Simulation summary

| Crystal | Symmetry | Case | experiment | Functional | Result |
|---|---|---|---|---|---|
| calcium manganese iridium oxide Ca$_{3}$MnIrO$_{6}$ | R-3c, #167 | - | - | PBE+U | length of lattice vector a 9.282 Å; c-axis length 11.14 Å |
| scandium vanadium arsenide ScVAs$_{2}$ | R-3m, #166 | +1.6% (0001) biaxial strain | - | PBEsol | length of lattice vector a 3.780 Å; c-axis length 17.46 Å; crystallographic density D$_{x}$ 5.666 g/cm^3; mean nearest-neighbor separation 2.590 Å; shortest bond length from V to its first coordination sphere 2.554 Å; longest V–neighbour distance in the first coordination sphere 2.554 Å |
| ScGaAlN3 | I4mm | -1.5% uniaxial strain along [110] | - | PBE | length of lattice vector a 3.061 Å; c-axis length 12.80 Å; crystallographic density D$_{x}$ 5.087 g/cm^3; mean nearest-neighbor separation 2.045 Å; shortest bond length from Sc to its first coordination sphere 2.146 Å; longest Sc–neighbour distance in the first coordination sphere 2.231 Å |
| tantalum niobium chromium nitride TaNbCrN$_{3}$ | Imm2, #44 | - | - | PBEsol | length of lattice vector a 3.049 Å; lattice parameter b 4.286 Å; c-axis length 9.105 Å; crystallographic density D$_{x}$ 10.27 g/cm^3; mean nearest-neighbor separation 2.101 Å |
| Li-Pb-Sn compound Li$_{2}$PbSn | P4/mmm, #123 | - | - | PBE | length of lattice vector a 4.967 Å; c-axis length 3.502 Å; crystallographic density D$_{x}$ 6.530 g/cm^3; mean nearest-neighbor separation 3.039 Å |
| bismuth bromide Bi$_{7}$Br$_{3}$ | C2/m, #12 | under 3 GPa pressure | - | PBEsol | length of lattice vector a 15.25 Å; lattice parameter b 5.781 Å; c-axis length 7.161 Å; crystallographic density D$_{x}$ 9.614 g/cm^3; mean nearest-neighbor separation 2.958 Å |
| Pr | Fm-3m | - | Pr (dhcp, P63/mmc): density = 6.773 g/cm³ (297 K) | PBEsol | length of lattice vector a 4.494 Å; crystallographic density D$_{x}$ 10.31 g/cm^3; mean nearest-neighbor separation 3.177 Å |
| Ta-Mo-Co compound Ta$_{2}$MoCo$_{9}$ | R3m, #160 | -0.8% (0001) biaxial strain | - | PBEsol | length of lattice vector a 5.026 Å; c-axis length 18.49 Å; crystallographic density D$_{x}$ 12.17 g/cm^3; mean nearest-neighbor separation 2.439 Å; shortest bond length from Co to its first coordination sphere 2.374 Å; longest Co–neighbour distance in the first coordination sphere 2.651 Å |
| tantalum chromium nitride Ta$_{2}$CrN$_{3}$ | P-62m, #189 | under 9 GPa pressure | - | PBEsol | length of lattice vector a 5.011 Å; c-axis length 2.854 Å; crystallographic density D$_{x}$ 12.20 g/cm^3; mean nearest-neighbor separation 1.962 Å; shortest bond length from Cr to its first coordination sphere 1.881 Å; longest Cr–neighbour distance in the first coordination sphere 1.881 Å |
| ZnPbS2 | P4mm | at 2 GPa | - | rev-vdW-DF2 | length of lattice vector a 4.812 Å; c-axis length 3.738 Å; crystallographic density D$_{x}$ 6.458 g/cm^3; mean nearest-neighbor separation 2.566 Å; shortest bond length from Pb to its first coordination sphere 3.046 Å; longest Pb–neighbour distance in the first coordination sphere 3.048 Å |
| ordered Mg$_{0.5}$Zn$_{0.5}$O | P4/mmm, #123 | - | - | PBEsol | length of lattice vector a 3.004 Å; c-axis length 4.238 Å; crystallographic density D$_{x}$ 5.283 g/cm^3; mean nearest-neighbor separation 2.119 Å; shortest bond length from Mg to its first coordination sphere 2.119 Å; longest Mg–neighbour distance in the first coordination sphere 2.124 Å |
| stannite Cu2CdSnSe4 | I-42m | +2% uniaxial strain along [110] | unstrained Cu2CdSnSe4 (tetragonal, I-42m): a = 5.819 Å, density = 5.76 g/cm³ (experimental) | r2SCAN | length of lattice vector a 5.916 Å; c-axis length 11.31 Å; crystallographic density D$_{x}$ 5.655 g/cm^3; mean nearest-neighbor separation 2.477 Å; shortest bond length from Sn to its first coordination sphere 2.583 Å; longest Sn–neighbour distance in the first coordination sphere 2.591 Å |
| AlGa$_{2}$BN$_{4}$ | Cm, #8 | under 4.5 GPa pressure | - | rVV10 | length of lattice vector a 13.11 Å; lattice parameter b 2.936 Å; c-axis length 5.252 Å; crystallographic density D$_{x}$ 4.185 g/cm^3; mean nearest-neighbor separation 1.685 Å; shortest bond length from N to its first coordination sphere 1.424 Å |
| spinel Ni$_{2}$ZnO$_{4}$ | - | NSP calculation | - | PBEsol | length of lattice vector a 8.156 Å; crystallographic density D$_{x}$ 6.042 g/cm^3; mean nearest-neighbor separation 1.937 Å |
| Al$_{2}$GaAsSb$_{2}$ | P3m1, #156 | -2.25% (0001) biaxial strain | - | PBE | length of lattice vector a 4.192 Å; c-axis length 10.61 Å; crystallographic density D$_{x}$ 4.547 g/cm^3; mean nearest-neighbor separation 2.562 Å; shortest bond length from As to its first coordination sphere 2.490 Å; longest As–neighbour distance in the first coordination sphere 2.538 Å |
| ordered Cd$_{0.5}$Zn$_{0.5}$Cl$_{2}$ | C2/m, #12 | - | - | PBE+D3(BJ) | length of lattice vector a 11.84 Å; lattice parameter b 3.691 Å; c-axis length 6.458 Å; crystallographic density D$_{x}$ 3.829 g/cm^3; mean nearest-neighbor separation 2.511 Å; lattice angle β of the conventional cell 100.9 degrees |
| ordered Hf$_{0.75}$Zr$_{0.25}$O$_{2}$ | P-4m2, #115 | +1.6% (110) biaxial strain | - | LDA | length of lattice vector a 3.553 Å; c-axis length 10.33 Å; crystallographic density D$_{x}$ 9.613 g/cm^3; mean nearest-neighbor separation 2.055 Å; shortest bond length from Hf to its first coordination sphere 2.052 Å; longest Hf–neighbour distance in the first coordination sphere 2.355 Å |
| zinc vanadium oxide ZnV$_{3}$O$_{7}$ | R-3, #148 | - | - | PBE+U | length of lattice vector a 7.838 Å; c-axis length 14.85 Å |
| ilmenite-type SnZnO$_{3}$ | - | +2% (0001) biaxial strain | unstrained SnZnO3 (R-3): a = 5.284, c = 14.091 Å (powder, X-ray diffraction) | PBEsol | length of lattice vector a 5.422 Å; c-axis length 13.79 Å; crystallographic density D$_{x}$ 6.588 g/cm^3; mean nearest-neighbor separation 2.050 Å; shortest bond length from Zn to its first coordination sphere 2.045 Å; longest Zn–neighbour distance in the first coordination sphere 2.323 Å |
| lithium barium gallium fluoride LiBaGaF$_{6}$ | P-31c, #163 | ε_[0001] = +0.5%, uniaxial | - | PBE | length of lattice vector a 5.318 Å; c-axis length 11.24 Å; crystallographic density D$_{x}$ 3.958 g/cm^3; mean nearest-neighbor separation 2.027 Å; shortest bond length from Ga to its first coordination sphere 1.933 Å; longest Ga–neighbour distance in the first coordination sphere 1.933 Å |
| NiS$_{2}$O$_{5}$ | C2/c, #15 | - | - | PBE+U | length of lattice vector a 7.664 Å; lattice parameter b 10.24 Å; c-axis length 5.947 Å; lattice angle β of the conventional cell 117.5 degrees |
| lead cadmium sulfide PbCdS$_{2}$ | P3m1, #156 | under 0.5 GPa pressure | - | PBE | length of lattice vector a 4.239 Å; c-axis length 7.795 Å; crystallographic density D$_{x}$ 5.254 g/cm^3; mean nearest-neighbor separation 2.631 Å; shortest bond length from Pb to its first coordination sphere 2.779 Å; longest Pb–neighbour distance in the first coordination sphere 3.096 Å |
| ordered W$_{0.5}$Mo$_{0.5}$Se$_{2}$ | P-3m1, #164 | - | - | rev-vdW-DF2 | length of lattice vector a 3.303 Å; c-axis length 26.11 Å; crystallographic density D$_{x}$ 8.020 g/cm^3; mean nearest-neighbor separation 2.543 Å; shortest bond length from Mo to its first coordination sphere 2.539 Å; longest Mo–neighbour distance in the first coordination sphere 2.540 Å |
| Ru-Pd-Zn-Pb compound RuPdZnPb | P4mm, #99 | +1.6% (001) biaxial strain | - | PBEsol | length of lattice vector a 3.277 Å; c-axis length 6.068 Å; crystallographic density D$_{x}$ 12.23 g/cm^3; mean nearest-neighbor separation 2.725 Å; shortest bond length from Pd to its first coordination sphere 2.705 Å; longest Pd–neighbour distance in the first coordination sphere 3.278 Å |